First-principles data

CaAs₂P in P-1 by r2SCAN+rVV10 => formation enthalpy -0.7 eV per atom
Pd₄InAs in Pnma by r2SCAN => formation enthalpy -0.5 eV per atom
Tl3LaO6 in P21/m by r2SCAN => formation enthalpy -1.5 eV per atom
CsSb3O8 in C2/c by r2SCAN => formation enthalpy -1.5 eV per atom
Ba₄Nb₂O₉ in P321 by r2SCAN => formation enthalpy -3.2 eV per atom
KInTe₂ in I4/mcm by HSE06+D3 => formation enthalpy -0.8 eV per atom
CeMg₂Rh in Cmcm by r2SCAN => formation enthalpy -0.4 eV per atom
Y₃Rh₇As₄ in C2/m by r2SCAN => formation enthalpy -1.0 eV per atom
La3Ni3Al in Cmcm by r2SCAN+rVV10 => formation enthalpy -0.4 eV per atom
Na₃PdAs₃ in Pnma by r2SCAN => formation enthalpy -0.4 eV per atom
K3MnCrO8 in R3m by r2SCAN => formation enthalpy -1.9 eV per atom
Bi₃AlTa₁₂O₃₆ in Cm by HSEsol => formation enthalpy -2.7 eV per atom
NdVO3 in Pnma by r2SCAN => formation enthalpy -3.3 eV per atom
pseudobrookite iron(III) titanate by HSE06 => formation enthalpy -2.3 eV per atom [experimental value: formation enthalpy -1753.5 kJ/mol (pseudobrookite, 298 K)]
Sr₂PtN₂ in I4/mmm by r2SCAN => formation enthalpy -0.8 eV per atom
AgVI3 in R-3 by r2SCAN+U+rVV10 => formation enthalpy -0.5 eV per atom
Na₂CuAs in Cmcm by PBEsol => formation enthalpy -0.3 eV per atom
Zn₄MnTe₄Se in I-4 by r2SCAN+rVV10 => formation enthalpy -0.6 eV per atom
In₄AsP₃ in I-42m by HSE06 => formation enthalpy -0.3 eV per atom
Be₈Cd₇PbSn₁₆P₃₂ in P-4 by HSE06 => formation enthalpy -0.2 eV per atom
Zn18W17MoN36 in P-6m2 by r2SCAN => formation enthalpy -0.4 eV per atom
CaPd₄Ga₆ in P-6m2 by r2SCAN => formation enthalpy -0.6 eV per atom
211 MAX phase vanadium aluminium carbide by PBEsol => formation enthalpy -0.6 eV per atom [experimental value: formation enthalpy -188 kJ/mol (give or take 0.037, at 298 K, from a reaction's equilibrium temperature)]
LiLa₃MnO₇ in P2₁/m by r2SCAN+U => formation enthalpy -3.2 eV per atom
tin(IV) dichloride difluoride in C2/c by r2SCAN+rVV10 => formation enthalpy -1.9 eV per atom
tetragonal zircon BiVO4 in I41/amd by r2SCAN+rVV10 => formation enthalpy -2.2 eV per atom
TiNbSi in Fmmm by r2SCAN => formation enthalpy -0.7 eV per atom
AgAu₇ in Fm-3m by r2SCAN => formation enthalpy 0.0 eV per atom
GeSbTe₃ in R-3 by r2SCAN+rVV10 => formation enthalpy -0.1 eV per atom
Aurivillius-phase barium bismuth tantalate in I4/mmm by r2SCAN => formation enthalpy -2.6 eV per atom
Ho₅Tl₄ in P6₃/mcm by PBEsol => formation enthalpy -0.4 eV per atom
InGaSnO₅ in P2/m by HSE06 => formation enthalpy -1.8 eV per atom